Within r2SCAN, Cs₂PoI₆ in I4/m (+1.5% biaxial strain parallel to (001)) is found to have an average volume per atom of 48.6 Å³ per atom. Experiment gives unstrained Cs2PoI6 (Fm-3m) a volume of 45.52 Å³/atom (diffraction). Within r²SCAN+SOC, AuInSn in P2/m is found to have an average volume per atom of 23.1 Å³ per atom. Zn2InPN4 in Pmn21 was studied in PBEsol, where its average volume per atom equals 11.4 Å³ per atom. Within r2SCAN, Nb₆NiAu in Pm3̄ is found to have an average volume per atom of 17.0 Å³ per atom. Within LDA, Ge₃SeTe₂ in P3m1 (+1.2% biaxial strain parallel to (0001)) is found to have an average volume per atom of 24.8 Å³ per atom. AsP3 in R3 was studied in r²SCAN+D4, where its average volume per atom equals 20.2 Å³ per atom. Within LDA, KY₂BiO₆ in R3 (pressurized to 8 GPa) is found to have an average volume per atom of 13.8 Å³ per atom. MgZnAl in I4mm was studied in MS-B86bl, where its average volume per atom equals 17.5 Å³ per atom.